[r²SCAN] Ta3Nb2Fe (space group Cmmm), spins alternating (001) planes: volume = 16.9 Å³/atom
[PET-MAD-S 1.6 (machine-learned potential)] orthorhombic Sr4GaSi3 (space group Pmm2), +0.5% uniaxial strain parallel to [001]: volume = 28.6 Å³/atom
[rVV10] orthorhombic PbSnS2 (space group Amm2), ε_biax = +1% in the (001) plane: volume = 26.2 Å³/atom
[r²SCAN] orthorhombic La4GeP2Se (space group Cmmm): volume = 28.9 Å³/atom
[MEAM (force field)] orthorhombic FeCo3 (space group Pmmn), at p = 5 GPa: volume = 11.1 Å³/atom
[PET-OMat-S (machine-learned potential)] Chevrel-phase UMo6S8: volume = 18.0 Å³/atom
[HSE] cubic rubidium tetrathioarsenate (space group I-43m): volume = 32.6 Å³/atom
[PET-OMAD-S (machine-learned potential)] trigonal Mo2Ru3 (space group P3m1), -0.75% uniaxial strain parallel to [0001]: volume = 14.1 Å³/atom
[GAM] trigonal Cd2Be4Se3Te3 (space group P3m1): volume = 25.2 Å³/atom
[SevenNet-0 (machine-learned potential)] tetragonal TiIr (space group P4/mmm): volume = 15.1 Å³/atom [experimental value: volume = 14.74 Å³/atom (diffraction)]
[r²SCAN] Sr3Ta2O8 (space group R-3m), -2% uniaxial strain along [1-100]: volume = 15.7 Å³/atom
[r²SCAN] orthorhombic Sr4Zn3Si (space group Pmm2): volume = 30.6 Å³/atom